GaAlPt<sub>2</sub>Rh (Cmmm, #65) (+1.2% (100) biaxial strain) was studied in DFT-r2SCAN, where its longest distance from Al to its first shell of neighbours equals 2.596 Å and its strain normal to the (100) plane equals -1.100 %.

Within DFT-HSE06, delafossite AgAlO2 (R-3m) (-1.5% uniaxial strain along [11-20]) is found to have a lattice constant c of 18.35 Å, a density of 6.337 g/cm³, a mean distance to the nearest neighbour of 1.956 Å, a shortest distance from O to its first shell of neighbours of 1.908 Å, a longest distance from O to its first shell of neighbours of 2.101 Å and a mean transverse strain of 0.274 %. In experiments on unstrained AgAlO2 (3-layer polytype, R-3m), a = 2.887, c = 18.316 Å (powder XRD).